First-principles data

Within DFT-r2SCAN, LiAuSi2 [P-6m2] is found to have a heat of formation of 0.51 eV atom⁻¹.

B5P2As2Sb [R3m] was studied in DFT-PBEsol, where its heat of formation equals -0.03 eV atom⁻¹.

Li3CuCl4 [I-42m] was studied in mBEEF, where its heat of formation equals -1.71 eV atom⁻¹.

BaSr2S3 [Immm] was studied in SevenNet-l3i5 (machine-learned potential), where its heat of formation equals -1.97 eV atom⁻¹.

In3GaGe4O14 [R-3m] was studied in r2SCAN+D3(BJ), where its heat of formation equals -1.86 eV atom⁻¹.

Within DFT-PBEsol, Zr3InB4 [Pmmm] is found to have a heat of formation of -0.81 eV atom⁻¹.

Within DFT-PBEsol, LiFeZr2O6 [R3] is found to have a heat of formation of -2.62 eV atom⁻¹.

La5YAu4Cd2 [I4mm] was studied in DFT-HSE06, where its heat of formation equals -0.66 eV atom⁻¹.

Experiment gives AlN (P63mc) a formation enthalpy of -318 kJ/mol (298 K, Kubaschewski thermochemical tables). AlN (aluminum nitride) [R3m] was studied in r2SCAN+D3(BJ), where its heat of formation equals -1.66 eV atom⁻¹.

SrCaCu2 [Amm2] was studied in DFT-HSE06 (remark: doubtful: it includes the strain energy of another functional's geometry), where its heat of formation equals -0.07 eV atom⁻¹.

KTlS [P3m1] was studied in DFT (LDA), where its heat of formation equals -0.78 eV atom⁻¹.

Within SevenNet-0 (machine-learned potential), CaAl2Bi2 [R-3m] is found to have a heat of formation of -0.20 eV atom⁻¹.

Within vdW-DF3-opt1, TiNb2Sn [Ama2] (remark: doubtful: it includes the strain energy of another functional's geometry) is found to have a heat of formation of -0.23 eV atom⁻¹.

FeNi4 [Immm] was studied in DFT (LDA) (remark: doubtful: it includes the strain energy of another functional's geometry), where its heat of formation equals 0.00 eV atom⁻¹.

Within DFT-r2SCAN, CsNaCaH4 [I4mm] (remark: doubtful: it relaxed to a cell whose proportions differ from the given one's by over 8%) is found to have a heat of formation of -0.34 eV atom⁻¹.

Within DFT-PBEsol, PdNiSb [F-43m] is found to have a heat of formation of -0.23 eV atom⁻¹.

Within MACE-MPA-0 (machine-learned potential), Ga3Al3N2As4 [P3m1] is found to have a heat of formation of -0.26 eV atom⁻¹.

Within PET-OMat-S (machine-learned potential), VMnAl2 [F-43m] is found to have a heat of formation of -0.24 eV atom⁻¹.

KCdP [P4/nmm] was studied in PET-OMat-S+D3(BJ) (machine-learned potential), where its heat of formation equals -0.37 eV atom⁻¹.

Ga2Si2O7 [Fd-3m] was studied in MACE-MPA-0 (machine-learned potential), where its heat of formation equals -2.30 eV atom⁻¹.

Within DFT-PBEsol, V2MoSi [Ama2] is found to have a heat of formation of -0.54 eV atom⁻¹.

MoPt2Cu [P4/mmm] was studied in RPA@PBEsol (remark: doubtful: it includes the strain energy of another functional's geometry), where its heat of formation equals -0.30 eV atom⁻¹.

Ba3InO5 [I4/mcm] was studied in rev-vdW-DF2 (remark: doubtful: it includes the strain energy of another functional's geometry), where its heat of formation equals -2.33 eV atom⁻¹.

Within DFT (LDA), HfSn3S4Se4 [P3m1] (remark: doubtful: it includes the strain energy of another functional's geometry) is found to have a heat of formation of -0.68 eV atom⁻¹.

Within DFT-r2SCAN, Lu2SiSe [P4/mmm] is found to have a heat of formation of -1.38 eV atom⁻¹.

Within DFT-r2SCAN, Na2AgTlBr2Cl4 [P1] is found to have a heat of formation of -1.27 eV atom⁻¹.

MgHfN2 [P3m1] was studied in DFT-HSE06, where its heat of formation equals -1.43 eV atom⁻¹.

Ge5S2Se6Te2 [P3m1] was studied in DFT (LDA) (remark: doubtful: it includes the strain energy of another functional's geometry), where its heat of formation equals -0.09 eV atom⁻¹.

HfTiGe2C4 [P3m1] was studied in MS0, where its heat of formation equals 0.21 eV atom⁻¹.

PbHfO3 (lead hafnate) [R-3] was studied in optB88-vdW, where its heat of formation equals -2.82 eV atom⁻¹.

MgCd2P2 [P-3m1] was studied in MACE-MPA-0 (machine-learned potential), where its heat of formation equals -0.20 eV atom⁻¹.

TaWNb2S8 [P3m1] was studied in SCAN+rVV10, where its heat of formation equals -1.13 eV atom⁻¹.